{"formula": "AuGeLa", "sg": "P63mc", "case": "-1.5% (0001) biaxial strain", "xc": "r2SCAN", "atomic volume [Å³ per atom]": 23.7, "expt.": "unstrained AuGeLa (P63mc): volume 23.45 Å³/atom (diffraction)"}
{"formula": "Cu2HgNi", "sg": "P4/mmm", "xc": "LDA", "elastic stiffness coefficient c13 [GPa]": 145.6, "elastic stiffness coefficient c33 [GPa]": 227.3, "elastic stiffness coefficient c44 [GPa]": 79.40, "polycrystalline Poisson's ratio ν (Hill average)": 0.344, "polycrystalline longitudinal sound velocity [km s⁻¹]": 4.523, "polycrystalline transverse sound velocity [km s⁻¹]": 2.208}
{"formula": "GeSi4Sn", "sg": "I-4m2", "xc": "GFN1-xTB (tight binding)", "min. optical phonon freq. at Γ (imag. as negative) [1/cm]": 56.05}
{"formula": "sphalerite (SZn)", "case": "P = 6 GPa", "xc": "PBE0@PBE", "computed lowest direct bandgap [eV]": 4.492, "expt.": "SZn (zinc blende, F-43m) at ambient pressure: band gap 3.68 eV (direct, bulk)"}
{"formula": "W2AgPt", "sg": "Pmm2", "case": "on the lattice of W2IrPt", "xc": "PBE", "density of states N(E) averaged over approximately E_F ± 0.2 eV [states/eV per atom]": 0.521, "⟨v_F⟩ [10⁵ m/s]": 3.937}
{"formula": "Al2CaSe4", "sg": "I-4", "xc": "PET-OMAD-S+D3(BJ) (machine-learned potential)", "remark": "without LO-TO splitting", "highest Γ-point phonon frequency [1/cm]": 388}
{"formula": "Na2O", "sg": "Fm-3m", "case": "P = 5 GPa", "xc": "PET-OMAD-S (machine-learned potential)", "atomic volume [Å³ per atom]": 13.0, "expt.": "Na2O (Fm-3m) at ambient pressure: volume 14.25 Å³/atom (diffraction)"}
{"formula": "NaCl-type LaP", "xc": "PBEsol", "atomic volume [Å³ per atom]": 26.7, "expt.": "volume 27.18 Å³/atom (diffraction)"}
{"formula": "TiRuCN", "sg": "P4/mmm", "case": "on the lattice of TiHfCN", "xc": "WC", "density of states N(E) averaged over approximately E_F ± 0.2 eV [states/eV per atom]": 0.834, "⟨v_F⟩ [10⁵ m/s]": 2.971, "spin polarization ratio near the Fermi energy [%]": -35.17, "highest spin magnetic moment among all atomic sites [μ_B]": 0.773}
{"formula": "GeLiY", "sg": "P63mc", "xc": "r2SCAN", "computed band gap [eV]": 0.00}
{"formula": "InAlN2", "sg": "R-3m", "xc": "LDA", "atomic volume [Å³ per atom]": 10.2}
{"formula": "rutile-type F2Zn", "case": "+1% (001) biaxial strain", "xc": "PBEsol+D3", "strain energy per atom [meV atom⁻¹]": 0.796, "average in-plane stress (σ_xx + σ_yy)/2 (tensile > 0) [GPa]": 1.074}